{"compound": "FeB₄N₄", "space_group": "R-3m, No. 166", "method": "r2SCAN meta-GGA", "E_f [eV per atom]": -1.02}
{"compound": "Bi₂SbTe₅", "space_group": "R-3m, No. 166", "method": "r2SCAN+rVV10", "remark": "the magnetic order is undecided", "largest local moment [μB]": 0.73, "magnetization [T]": 0.04, "modulus of the electron spin polarization P(E_F) [%]": 45, "FM stabilisation energy against the most favourable competing order [meV per magnetic atom]": 0.0}
{"compound": "gamma-Na₂Ti₃Cl₈", "system": "spin-restricted", "method": "r2SCANh", "volume per atom [A^3/atom]": 21.5, "experiment": "Na2Ti3Cl8 (R3m): volume = 22.04 Å³/atom (diffraction)"}
{"compound": "gold indium hafnium fluoride (AuInHfF₆)", "space_group": "Cmme, No. 67", "method": "r2SCAN meta-GGA", "magnetic moment per atom [μB/atom]": 0.00}
{"compound": "magnesium niobium silicide (MgNb₂Si)", "space_group": "P4₂/mmc, No. 131", "method": "r2SCAN meta-GGA", "E_f [eV per atom]": -0.11}
{"compound": "strontium magnesium sulfide (Sr₂MgS₃)", "space_group": "P6₃/mmc, No. 194", "method": "r2SCAN+rVV10", "magnetic moment per atom [μB/atom]": 0.00}
{"compound": "lithium manganese gallium telluride (Li₂Mn₂GaTe₅)", "space_group": "C2, No. 5", "system": "(011) surface plane", "method": "r2SCAN meta-GGA", "γ_surf [J/m2]": 0.33}
{"compound": "CuFeS2", "space_group": "I-42d", "method": "r2SCAN meta-GGA", "largest local moment [μB]": 3.36, "magnetization [T]": 0.00, "FM stabilisation energy against the most favourable competing order [meV per magnetic atom]": -392, "experiment": "ordered moment = 3.85 μB (chalcopyrite, tetragonal, for Fe, powder neutron diffraction)"}
{"compound": "NaAg3Hf2O6", "space_group": "P6322", "method": "r2SCAN meta-GGA", "E_f [eV per atom]": -2.20}
{"compound": "TiVN2", "space_group": "P4/mmm", "method": "r2SCAN meta-GGA", "magnetic moment per atom [μB/atom]": 0.00}
{"compound": "NiIr₇ intermetallic", "space_group": "Fm-3m, No. 225", "method": "r2SCAN meta-GGA", "E_f [eV per atom]": 0.01}
{"compound": "chromium iridium selenide (Cr₂IrSe₅)", "space_group": "C2/m, No. 12", "method": "r2SCAN+rVV10", "volume per atom [A^3/atom]": 19.7}
{"compound": "calcium lanthanum oxide (CaLaO₂)", "space_group": "P-3m1, No. 164", "method": "r2SCAN meta-GGA", "density [g/cm3]": 5.66, "energy relative to competing phases [meV/atom]": 38, "cohesive energy [eV per atom]": 6.03, "DOS(E_F) [per eV per atom]": 0.24}
{"compound": "SrLaMnRhO₆", "space_group": "R3, No. 146", "system": "couplings: orders, transition: Curie, tesla: 5", "method": "UppASD on a fit to orders in r2SCAN+U", "ΔS_max magnitude (0–5 T) [J/(kg K)]": 2.1, "peak magnitude of ΔS_M per unit volume for μ₀ΔH = 5 T [mJ/(cm³ K)]": 14}
{"compound": "rhodium titanium nitride (RhTi₄N₃)", "space_group": "P6₃/mmc, No. 194", "method": "r2SCAN meta-GGA", "volume per atom [A^3/atom]": 10.9}
{"compound": "GaB", "space_group": "Im-3", "method": "PET-MAD, harmonic, on a structure that the potential relaxed and DFT didn't", "frequency of the softest zone-centre optic mode with a machine-learning interatomic potential (negative when imaginary) [cm-1]": 69, "highest Γ-point phonon frequency without LO-TO splitting (machine-learning potential) [cm-1]": 938, "minimum phonon frequency over cell-doubling q-points with a machine-learned interatomic potential (negative values denote imaginary frequencies) [cm-1]": 32, "wavenumber of the largest imaginary mode from a machine-learned force field (written as negative, 0 if absent) [cm-1]": 0, "highest phonon wavenumber calculated with a machine-learning force field [cm-1]": 938, "⟨ω_ph⟩ (ML potential) [cm-1]": 411}
{"compound": "SiTeSe", "space_group": "P4₂/nmc, No. 137", "method": "r2SCAN+rVV10", "E_f [eV per atom]": -0.25}
{"compound": "P₂SeS₄", "space_group": "C2/c, No. 15", "method": "r2SCAN meta-GGA", "magnetic moment per atom [μB/atom]": 0.00}
{"compound": "SrTiTeO5", "space_group": "C2/c", "method": "r2SCAN meta-GGA", "volume per atom [A^3/atom]": 14.6}
{"compound": "BaNi₂Al intermetallic", "space_group": "Pnma, No. 62", "method": "r2SCAN meta-GGA", "magnetic moment per atom [μB/atom]": 0.00}
{"compound": "barium cobalt telluride (BaCoTe₃)", "space_group": "Pbcm, No. 57", "method": "r2SCAN meta-GGA", "volume per atom [A^3/atom]": 35.6}
{"compound": "La₂ScNiPt₂C₄", "space_group": "Pmm2, No. 25", "method": "r2SCAN meta-GGA", "E_f [eV per atom]": -0.57}
{"compound": "Cu2HgRuSe4", "space_group": "R-3m", "method": "r2SCAN+rVV10", "E_f [eV per atom]": -0.18}
{"compound": "strontium zinc molybdenum nitride (SrZn₂MoN₄)", "space_group": "Pmn2₁, No. 31", "method": "r2SCAN meta-GGA", "volume per atom [A^3/atom]": 13.9}
{"compound": "C₆ON₄Se₄", "space_group": "Cm, No. 8", "method": "HSE06+D3", "E_f [eV per atom]": 0.40}
{"compound": "lithium calcium nickel nitride (LiCa₂NiN₂)", "space_group": "P4₂/mnm, No. 136", "method": "r2SCAN meta-GGA", "G [GPa]": 44, "modulus of elasticity in tension [GPa]": 113}
{"compound": "Li2Ba5W2TeO15", "space_group": "P63mc", "method": "r2SCAN+U", "E_f [eV per atom]": -2.68}
{"compound": "iron indium oxide (Fe₄In₂O₉)", "space_group": "P-3c1, No. 165", "method": "HSE06 hybrid DFT", "calculated min. direct gap [eV]": 3.48}
{"compound": "La2Rh3C2", "space_group": "P63/mmc", "method": "r2SCAN meta-GGA", "density [g/cm3]": 9.13, "energy relative to competing phases [meV/atom]": 218, "cohesive energy [eV per atom]": 5.98, "DOS(E_F) [per eV per atom]": 0.61}
{"compound": "Fe14O21·3H2O", "space_group": "C2", "method": "r2SCAN+U+rVV10", "energy relative to competing phases [meV/atom]": 49}
{"compound": "yttrium iron silicide (YFe₃Si₂)", "space_group": "P6₃/mmc, No. 194", "method": "r2SCAN meta-GGA", "volume per atom [A^3/atom]": 15.0}
{"compound": "WRu₃ intermetallic", "space_group": "P6₃/mmc, No. 194", "method": "r2SCAN with the coupling to phonons", "electronic specific heat coefficient γ calculated with r2SCAN [mJ/(mol K²)]": 19.72}